Calculations on rock-salt yttrium monoantimonide (Fm-3m) with r2SCAN meta-GGA yield an E_f of -1.40 eV/atom. In experiments on it, the formation enthalpy is -249.3 kJ/mol (powder, high-temperature direct synthesis calorimetry).

Calculations on ScIr2Al (Fm-3m) with r2SCAN meta-GGA yield an E_f of -1.09 eV/atom.

Calculations on WNbTi2C4 (I-4m2) with r2SCAN meta-GGA yield an E_f of -0.68 eV/atom.

Calculations on CuCaGe3 (P2/m) with r2SCAN meta-GGA yield an E_f of -0.31 eV/atom.

With r2SCAN meta-GGA, we obtain for ZrTa2C2 (Immm) an E_f of -0.77 eV/atom.

With r2SCAN meta-GGA, we obtain for LaGeTaO6 (P312) an E_f of -2.92 eV/atom.

Calculations on InSi2P (Pmn21) with r²SCAN+rVV10 yield an E_f of -0.12 eV/atom.

Calculations on Ta3TiS8 (P-3m1) with vdW-DF-cx yield an E_f of -1.19 eV/atom.

With r2SCAN meta-GGA, we obtain for NiFeSi2 (P21) an E_f of -0.39 eV/atom.

Calculations on MgZrB2O6 (R-3) with r2SCAN meta-GGA yield an E_f of -3.04 eV/atom.

Calculations on TaHfC2 (P4/mmm) with r2SCAN meta-GGA yield an E_f of -0.91 eV/atom.

With r2SCAN meta-GGA, we obtain for MoTi2C2N (R-3m) an E_f of -1.06 eV/atom.

Calculations on Ba4InSb3O12 (P4/mmm) with r²SCAN+rVV10 yield an E_f of -2.39 eV/atom.

Calculations on Bi2InY (P21/m) with r²SCAN+rVV10 yield an E_f of -0.55 eV/atom.

With DFT (PBEsol), we obtain for ordered Sc0.25Al0.75N (Pmn21) an E_f of -1.50 eV/atom.

Calculations on CoMgB4 (Cmmm) with r2SCAN meta-GGA yield an E_f of -0.24 eV/atom.

Calculations on Pb3Ti5 (Cmcm) with r2SCAN meta-GGA yield an E_f of -0.10 eV/atom.

Calculations on ZnCd2I6 (Ccce) with r2SCAN meta-GGA yield an E_f of -0.72 eV/atom.

Calculations on Os2IrTe6 (Pbca) with r2SCAN meta-GGA yield an E_f of -0.17 eV/atom.

With r²SCAN+rVV10, we obtain for CrCu3S3 (R-3) an E_f of -0.46 eV/atom.

With r2SCAN meta-GGA, we obtain for Ga2Ta4C (Fd-3m) an E_f of -0.45 eV/atom.

With r²SCAN+rVV10, we obtain for HfLu3Te4 (Pm-3m) an E_f of -1.00 eV/atom.

Calculations on CuGaSiP2S (P31) with r²SCAN+rVV10 yield an E_f of -0.46 eV/atom.

Calculations on ZnMgGe2As4 (P2221) with r2SCAN meta-GGA yield an E_f of -0.28 eV/atom.